Computed values

Q: What does PBE give for YTaO4 in P-4m2 (remark: doubtful)?
A: The electron effective mass is 0.70 m_0.

Task: estimate the r²SCAN result for a nanosheet of NbSSe (ε_biax = +3% in plane) (remark: without LO-TO splitting).
Answer: highest Γ-point phonon frequency 348 cm^-1

Task: estimate the PET-OMat-S (machine-learned potential) result for WSi in Cmmm.
Answer: volume per atom 14.6 Å³/atom

Task: estimate the PET-OMat-S (machine-learned potential) result for CoPd3 in P-6m2 (at 2 GPa).
Answer: volume per atom 14.2 Å³/atom

Q: What does LDA give for Cr2WMoN4 in P3m1 (+1.6% biaxial strain in the (0001) plane)?
A: The volume per atom is 9.0 Å³/atom.

Q: What does LDA give for SnO2 in I41/amd (in the TiO2 lattice)?
A: The calculated lowest direct band-gap energy E_dir is 4.394 eV.
Experimentally, unstrained SnO2 (P42/mnm) has a band gap of 3.6 eV (300 K, optical).

Task: estimate the r²SCAN result for Y4PSe3 in Pm-3m.
Answer: N(E) within ~0.2 eV of E_F 0.381 states/eV per atom

Task: estimate the HSE06@PBE result for Mo2S3Se in P3m1 (+2.4% [1-100] uniaxial strain).
Answer: calculated band gap E_g 1.14 eV
As measured, Mo2S3Se (alloy, P63/mmc) has an optical gap of 1.79 eV (1 layer, photoluminescence).